Calculated properties

HSE predicts that SrLu2S2H4 (I4/mmm) (-0.5% uniaxial strain along [100]) has a calculated band-gap energy of 1.19 eV.

MACE-MPA-0 (machine-learned potential) gives Y3HfZn4 (P4/mmm, no. 123) a G_Hill of 28.10 GPa, a Hill-averaged Young's modulus of 72.51 GPa, an elastic stiffness c11 of 73.67 GPa, an elastic stiffness c12 of 46.77 GPa, an elastic stiffness c13 of 49.37 GPa and an elastic stiffness c33 of 81.10 GPa.

r²SCAN gives barium hexafluorosilicate (R-3, no. 148) a cell volume per atom of 13.5 Å^3/atom. Experimentally, BaSiF6 (R-3m) has a volume of 13.08 Å³/atom (diffraction).

EV93 predicts that Mg6Te5S (Pm, no. 6) has a m_e* of 0.28 m0.

r²SCAN predicts that V2Pt3Zn (P4/mmm, no. 123) (+1.5% strain along the [001] axis, no transverse cell relaxation) has a lowest Γ-point phonon frequency excluding acoustic modes (imaginary reported as negative) of 61.33 cm⁻¹.

r²SCAN predicts that CaNbSbO6 (Cm, no. 8) has a ⟨d⟩ from the Ca site to its 6 NNs of 2.400 Å.

LDA gives ordered In0.25Al0.75P0.5As0.5 (R3m, no. 160) (at 2 GPa) a cell volume per atom of 21.8 Å^3/atom.

HSE gives Li3NbV2Co3Al3 (Imm2, no. 44) a cell volume per atom of 11.9 Å^3/atom.

GGA-PBEsol predicts that Na3Sr3AsSb2 (P-62m, no. 189) has a Debye temperature (elastic) of 259.5 K.

GGA-PBEsol gives CsLiCu2Br4 (I222) a v_t (polycrystal) of 1.009 km/s and a Debye temperature (elastic) of 107.3 K.

GGA-PBEsol gives AuAgSn4 (P2/m, no. 10) a bulk modulus of 71 GPa.

r²SCAN gives ordered Hg0.2Zn0.8S0.6Se0.4 (R3m, no. 160) an E_f of -0.76 eV per atom.